Calculated properties

* RuCo6 (C2/m, no. 12): SevenNet-0 (machine-learned potential) atomic volume 11.2 Å3/atom
* HgMg3Zn2S4Se2 (Cm, no. 8): PBE atomic volume 23.8 Å3/atom
* RuPdNiSi6 (I4mm): PBE atomic volume 14.9 Å3/atom
* tantalum (Ta) (Im-3m, no. 229): PBEsol atomic volume 17.7 Å3/atom; vs experimental value: volume 18.06 Å³/atom (diffraction)
* InGa5N6 (Cm): PBEsol atomic volume 12.0 Å3/atom
* ordered Ge0.5Si0.5O2 (P-421m, no. 113): LDA atomic volume 8.3 Å3/atom
* WCrN2 (I4mm, no. 107): SevenNet-l3i5 (machine-learned potential) atomic volume 10.9 Å3/atom
* ordered Mg0.5Zn0.5O (R-3m, no. 166): SevenNet-l3i5+D3(BJ) (machine-learned potential) atomic volume 9.6 Å3/atom
* ordered HgTe0.5S0.5 (P-4m2, no. 115): PBEsol atomic volume 29.9 Å3/atom
* HfNbO4 (I41/a, no. 88): r²SCAN atomic volume 11.0 Å3/atom
* ordered Mg0.6Zn0.4O (C2/m, no. 12): SevenNet-0 (machine-learned potential) atomic volume 9.8 Å3/atom
* AlB2-type niobium diboride (P6/mmm, no. 191): PBE atomic volume 9.3 Å3/atom
* ordered Zn0.25Cd0.75Te (Pm-3m, no. 221): r²SCAN atomic volume 27.2 Å3/atom
* Pt3IrSi4 (Cm, no. 8): PBEsol atomic volume 14.7 Å3/atom
* Ba2SiGeO6 (P21, no. 4): rigid-ion Morse (force field) atomic volume 17.1 Å3/atom
* Ta2PdS6 (C2/m, no. 12): PBE+D3(BJ) atomic volume 18.7 Å3/atom; vs experimental value: volume 19.25 Å³/atom (diffraction)
* dibarium nitride (Ba2N) (R-3m, no. 166): LDA atomic volume 31.0 Å3/atom; vs experimental value: volume 35.03 Å³/atom (293 K, diffraction)
* Cs2SnGeBr4Cl2 (Pmmm, no. 47): PBE+D3 atomic volume 35.8 Å3/atom
* Tl2SnF6 (P-3m1, no. 164): PET-MAD-S 1.6 (machine-learned potential) atomic volume 16.8 Å3/atom
* MgZnCd3O5 (Cm, no. 8): PBEsol atomic volume 14.3 Å3/atom
* tantalum tetrachloride (TaCl4) (C2/m, no. 12): LDA atomic volume 22.3 Å3/atom; vs experimental value: volume 24.57 Å³/atom (diffraction)
* Zn6P3BrCl2 (P31m): PBEsol+D3(BJ) atomic volume 21.6 Å3/atom
* MgZnGeO4 (Imma, no. 74): PBEsol atomic volume 10.2 Å3/atom
* HfZrBr2Cl6 (P1, no. 1): PBE+D3(BJ) atomic volume 28.8 Å3/atom
* tetragonal zirconia: PBEsol atomic volume 11.1 Å3/atom; vs experimental value: volume 11.13 Å³/atom (diffraction)
* MgIn2 (C2/m, no. 12): PBEsol atomic volume 23.6 Å3/atom
* Ba3Al2Si2 (Immm, no. 71): PBE atomic volume 31.5 Å3/atom; vs experimental value: volume 29.86 Å³/atom (diffraction)
* L10 AuCu (P4/mmm): PBE atomic volume 15.0 Å3/atom; vs experimental value: volume 14.39 Å³/atom (diffraction)
* ordered TiSi0.5Ge0.5 (C2/m, no. 12): PBEsol atomic volume 14.9 Å3/atom
* CdBi2O6 (Pmn21): r²SCAN atomic volume 14.2 Å3/atom; vs experimental value: CdBi2O6 (P321): volume 13.93 Å³/atom (diffraction)
* ordered W0.6Mo0.4 (C2/m, no. 12): EAM (force field) atomic volume 15.9 Å3/atom
* In2AlGaO6 (Cm, no. 8): PBE atomic volume 12.2 Å3/atom